First-principles data

Calculations on TlCr5Se8 [C2/m] with r2SCANh yield a formation enthalpy of -0.90 eV atom⁻¹.
Measurements on NdPO4 (P21/c) find a bulk modulus of 127 GPa (polycrystal). With revTPSS, we obtain for monazite neodymium phosphate a compression modulus of 119 GPa.
As measured, MnBr2 (P-3m1) has an ordered moment of 5 μB (trigonal, for Mn, 1.35 K). Calculations on manganese bromide [P-3m1, #164] with LAK yield a local spin moment on Mn of 4.54 Bohr magnetons.
When AlI3 (P21/c) is measured, the formation enthalpy is -313.8 kJ/mol, or -0.8131 eV/atom (298 K). Calculations on aluminium iodide [P21/c, #14] with rev-vdW-DF2 yield a formation enthalpy of -0.64 eV atom⁻¹.
As measured, Na3VB6O13 (P212121) has a = 7.736, b = 10.188, c = 12.57 Å (273 K, diffraction, on the paper's own axes). With revTPSS, we obtain for Na3VB6O13 [P212121, #19] a lattice parameter a of 7.747 Å, a lattice parameter b of 10.256 Å and a lattice parameter c of 12.733 Å.
Experimentally, CrN (Fm-3m) has a bulk modulus of 257 GPa (powder, 300 K, synchrotron X-ray diffraction in a large-volume press). With vdW-DF-cx, we obtain for rock-salt CrN [Fm-3m] a compression modulus of 269 GPa.
When Na2MnGe2Se6 (I4/mcm) is measured, a = 7.772, c = 19.077 Å (153 K, diffraction). Calculations on Na2MnGe2Se6 [I4/mcm, #140] with PBE yield a lattice parameter a of 7.967 Å and a lattice parameter c of 19.173 Å.
When Fe2TiO4 (phase not stated) is measured, the ordered moment is 4.2 μB (for Fe, 4.2 K). Calculations on iron orthotitanate [Imma, #74] with HSEsol yield a local spin moment on Fe of 3.42 Bohr magnetons.
In the lab, GdPd (Cmcm) shows a formation enthalpy of -165.2 kJ/mol, or -0.8561 eV/atom (powder, direct synthesis calorimetry). Calculations on GdPd [Cmcm, #63] with r2SCANh yield a formation enthalpy of -0.88 eV atom⁻¹.
As measured, NiS (R3m) has a = 9.616, c = 3.152 Å (millerite, 298 K, X-ray diffraction). Calculations on millerite (nickel(II) sulfide) with HSE06 yield a lattice parameter a of 9.879 Å and a lattice parameter c of 3.158 Å.
When TaNi3 (Pmmn) is measured, the volume is 12.22 Å³/atom (diffraction). With HSEsol, we obtain for monoclinic TaNi3 an atomic volume of 11.6 A^3/atom.
With MS2, we obtain for CsYHgSe3 [Cmcm, #63] a formation enthalpy of -1.35 eV atom⁻¹.